Task: estimate the PBEsol result for tetragonal Ge2 Ti2 Y1 [I4/mmm, tetragonal].
Answer: bulk modulus 105 GPa

Task: estimate the r2SCAN result for BaSb2Al2O7 [R32] (+2.4% uniaxial strain along [11-20]).
Answer: calculated band gap 3.80 eV

Q: What does r2SCAN give for Ba2SrZn2 [P-3m1]?
A: The formation energy is -0.10 eV per atom.

Task: estimate the HSE06 result for Al3PAsSb [P3m1].
Answer: calculated smallest direct gap 1.381 eV and hole mass (harmonic mean over directions) 0.258 m_e

Q: What does PET-OMAD-S (machine-learned potential) give for tetragonal silicon dioxide [I4_1/amd, tetragonal]?
A: The volume is 8.6 Å³ per atom.
When SiO2 (P3121) is measured, the volume is 12.56 Å³/atom (diffraction).

Task: estimate the PBEsol0+SOC result for monoclinic As1 H1 Sr1 [P2_1/m, monoclinic].
Answer: calculated band gap 1.59 eV

Q: What does PBEsol give for rhombohedral Ca2 Pd1 Pt3 [R-3m, rhombohedral]?
A: The formation energy is -0.86 eV per atom.

Q: What does mTASK give for rhombohedral strontium nitride fluoride [R-3m, rhombohedral]?
A: The calculated smallest direct gap is 3.593 eV.